First-principles data

- xenon (Fm3̄m): HSE06+D3 strong-absorption onset (α = 10 μm⁻¹) 7.998 eV, reflectance at 589 nm 3.354 %, refractive index at a wavelength of 589 nm 1.448, extinction coefficient k at 589 nm 0.000, refractive index at a wavelength of 193 nm 1.617, extinction coefficient k at 193 nm 0.000; vs measured: Xe (solid, Fm-3m): refractive index = 1.49 (at 488 nm, 60 K)
- NiAs-type VS (P63/mmc): hybrid DFT (HSE06) density of states within about 0.2 eV of the Fermi energy 0.553 states/eV per atom
- CdSe (Fm-3m), +0.75% uniaxial strain along [001]: DFT (r2SCAN) average volume per atom 23.1 Å3/atom; vs measured: unstrained CdSe (P63mc): volume = 28.05 Å³/atom (diffraction)
- C₄Te₆ (P2₁/c): PBEsol+D3(BJ) (remark: doubtful) directionally averaged hole effective mass (harmonic mean) 1.139 mₑ
- Ni6Ga2Cd (C2/m): r2SCAN+rVV10 (remark: doubtful: it includes the strain energy of another functional's geometry) formation energy from the elements -0.07 eV atom⁻¹
- Ag₃TeSe₄ (C2/m): DFT (PBEsol) average volume per atom 21.5 Å3/atom
- AgAuS (P1), P1 order with 62% unlike pairs: optB88-vdW (remark: doubtful: it includes the strain energy of another functional's geometry) energy difference ΔE with respect to the P21/m ordered configuration -19.44 meV per atom
- MnFeGe₂ (P4/mmm), on the lattice of MnFeSi2: DFT (r2SCAN) net magnetic moment μ 0.15 Bohr magnetons per atom
- BiSb₆As (R3m): DFT (PBEsol) average volume per atom 29.7 Å3/atom
- K₂Na₂PoTe (P4/nmm): DFT (r2SCAN) formation energy from the elements -1.14 eV atom⁻¹
- beryllium diphosphide (P2₁/c), at 10 GPa: hybrid DFT (HSE06) unit-cell parameter a 7.914 Å, cell parameter along the b axis 6.650 Å, lattice parameter c 6.828 Å, density 2.686 g/cc, mean NN distance 2.064 Å, shortest bond length from Be to its first coordination sphere 2.055 Å; vs measured: BeP2 (phase not stated) at ambient pressure: density = 2.49 g/cm³
- ordered Sr₀.₅Ca₀.₅F₂ (P4/mmm), -2% biaxial strain in the (001) plane: DD-RSH-CAM computed minimum direct energy gap 13.27 eV
- Si₃GeSn₂ (P3m1): DFT (r2SCAN) formation energy from the elements 0.17 eV atom⁻¹
- BaNiCu₂ (R3m), -1% biaxial strain in the (0001) plane: DFT (r2SCAN) unit-cell parameter a 4.159 Å, lattice parameter c 16.19 Å, density 6.635 g/cc, mean NN distance 2.553 Å, shortest bond length from Ba to its first coordination sphere 2.965 Å, longest Ba bond length in the first coordination shell 2.986 Å
- beta1-Cu₃Al (Fm3̄m), +1.5% biaxial strain in the (110) plane: SCAN+rVV10 average volume per atom 12.0 Å3/atom
- C₆H₈O₄ (P1), at 3 GPa: TASK (remark: doubtful: the cell's symmetry or starting geometry may have kept it from a lower structure) computed electronic band gap 3.80 eV
- PtCu5 (P2/m): EAM (force field) (remark: without LO-TO splitting) top zone-centre optical mode 279 cm⁻¹
- Ta₄Fe₂NiPdSn₄ (I4̄): DFT (r2SCAN) me* 0.86 mₑ
- HfWV2Si4 (Pmm2): DFT (PBEsol) formation energy from the elements -0.32 eV atom⁻¹
- Pt₆InSb (P4/mmm): PET-OMat-S (machine-learned potential) formation energy from the elements -0.29 eV atom⁻¹
- In2PAs (P-4m2): PET-OMAD-S+D3(BJ) (machine-learned potential) minimum optical phonon frequency ω_min at the Γ point (imaginary modes negative) 54.13 cm⁻¹
- BaLaNiSbO₆ (Cm), at 2 GPa: GW (G₀W₀@HSE06) computed electronic band gap 4.88 eV
- Ti₂Rh₂Co₂ZnAl (Fmm2): SevenNet-l3i5 (machine-learned potential) average volume per atom 13.5 Å3/atom
- MgCdZnHgTe₄ (Pmm2), +2% uniaxial strain along [010], other dimensions held: mBJ me* 0.15 mₑ
- SrYLuF₈ (C2/m): DFT (PBEsol) formation energy from the elements -4.06 eV atom⁻¹
- platinum monogermanide (P6₃/mmc): DFT (r2SCAN) density 12.97 g/cc, mean NN distance 2.590 Å, unit-cell parameter a 3.834 Å, lattice parameter c 5.384 Å, mean distance d_avg of the 8 nearest atoms from the Pt site 2.616 Å
- FeSi₅ (I4/mcm): hybrid DFT (HSE06) average volume per atom 12.8 Å3/atom
- Ti2Cl3Br3 (Amm2): HSE06+D3(BJ) computed electronic band gap 1.28 eV
- NiPt₃Si₈ (Pm3̄m): DFT (PBEsol) (remark: doubtful: two programs disagree under PBEsol) refractive index at a wavelength of 193 nm 1.961
- ZrNi₂As₂ (I4/mmm): DFT (PBEsol) computed electronic band gap 0.00 eV
- Hf₂V₃Rh (R3̄m), +1% biaxial strain in the (0001) plane: r2SCAN+SOC density of states within about 0.2 eV of the Fermi energy 0.548 states/eV per atom, elastic strain energy 2.262 meV per atom, mean biaxial stress (tension positive) 2.327 GPa
- TiMoWO₉ (P4mm): r2SCAN+rVV10 density of states within about 0.4 eV of the Fermi energy 0.304 states/eV per atom, spin polarization near the Fermi level -61.54 %, maximum site-projected spin moment 0.644 μ_B